formula  space group  system  experiment  method  remark  result
In₆GaAs₃Sb₄  Cm  at a pressure of 4 GPa  -  r²SCAN  without LO-TO splitting  ω_max(Γ) 255 cm-1
Zr₃Hf₂TiGe₂Si  Amm2  -  -  PET-OMat-S (machine-learned potential)  -  modulus of rigidity (Hill average) 67.18 GPa; E_Hill 170.8 GPa; ω_max(Γ) of the simulation cell 418.4 cm-1; energy of mixing ΔE_mix (reference states: Zr₃Ti₃Ge₂Si and Zr₃Hf₃Ge₂Si, both in space group P-62m) 3.914 meV atom⁻¹; Hill-averaged Poisson ratio 0.272; isotropic aggregate VP 5.117 km/s
MnCo₂Sn  Fm-3m  -  volume 13.57 Å³/atom (diffraction)  PET-OMat-S (machine-learned potential)  -  average volume per atom 13.4 Å³ per atom
LaGaSi₂  P-3m1  -  -  optPBE-vdW  -  formation enthalpy -0.44 eV per atom
fluorite calcium fluoride  -  -  thermal conductivity 9.71 W/(m K) (298 K)  r²SCAN  doubtful  average lattice thermal conductivity at 300 K 10.97 W m-1 K-1; Tr(κL)/3 at 300 K with zero isotopic mass variance 11.04 W m-1 K-1
magnesium pyrovanadate (Mg₂V₂O₇)  P-1  ε_[100] = +1.6%, uniaxial  unstrained Mg2V2O7 (P-1): volume 12.13 Å³/atom (diffraction)  GGA-PBEsol  -  average volume per atom 12.1 Å³ per atom
TaMo₆  R-3m  -  -  MACE-MPA-0 (machine-learned potential)  without LO-TO splitting  ω_max(Γ) 223 cm-1
CaCdSi  Cmcm  -  -  r²SCAN  doubtful: two programs disagree under PBEsol  c lattice constant 8.107 angstrom
PtAu  R-3m  -  -  r2SCAN+rVV10  -  average volume per atom 16.1 Å³ per atom
Mn₃CrAl₂B₄  Cm  -  -  r²SCAN  doubtful  formation enthalpy -0.37 eV per atom
InGa4P2As3  R3m  +1.2% biaxial strain in the (0001) plane  -  GGA-PBEsol  -  energy difference ΔE with respect to the unstrained lattice 3.140 meV atom⁻¹; average in-plane normal stress (+ tensile, − compressive) 1.812 GPa
Cd₃Hg₂S₂Te₃  Imm2  -  -  HSE  -  formation enthalpy -0.49 eV per atom
In₆NP₄As  R3  biaxially strained by -2% in the (0001) plane  -  SevenNet-l3i5+D3(BJ) (machine-learned potential)  -  energy difference ΔE with respect to the unstrained lattice 6.851 meV atom⁻¹; average in-plane normal stress (+ tensile, − compressive) -2.349 GPa
Na₆OTe₂  P-3m1  -  -  GGA-PBEsol  -  average high-frequency dielectric constant 5.108; average lattice thermal conductivity at 300 K 1.021 W m-1 K-1; lattice thermal conductivity perpendicular to the c axis at 300 K 0.927 W m-1 K-1; κph ∥ c at 300 K 1.208 W m-1 K-1; Tr(κL)/3 at 300 K with zero isotopic mass variance 1.023 W m-1 K-1; mean long-wavelength refractive index 2.260
InAl₃P₄  P3m1  -  -  r²SCAN  -  unit cell dimension a 3.937 angstrom; c lattice constant 12.97 angstrom; mass per unit volume 3.047 g/cm³; average nearest-neighbor distance ⟨dNN⟩ 2.392 angstrom; shortest In–neighbor distance in the first coordination shell 2.486 angstrom; maximum distance from In to its first-shell neighbors 2.554 angstrom
Na2CuAsS4  I-42m  on the lattice of Na2CuSbS4  -  HSE  -  calculated band-gap energy 1.99 eV